First-principles data

## InN (indium nitride)
HSE06 results
calculated smallest direct gap: 0.385 eV
expt.: band gap = 0.7 eV (photoluminescence)